Formula, Symmetry, observed, Theory, Bulk modulus B [GPa]
AlB2-type MgB2, P6/mmm, "bulk modulus = 143.9 GPa (ceramic, resonant ultrasound spectroscopy)", PET-OMAD-S (machine-learned potential), 153
cubic perovskite caesium lead bromide, -, "CsPbBr3 (orthorhombic perovskite, Pnma): bulk modulus = 17.5 GPa (300 K, high-pressure synchrotron powder XRD)", PET-OMAD-S+D3(BJ) (machine-learned potential), 24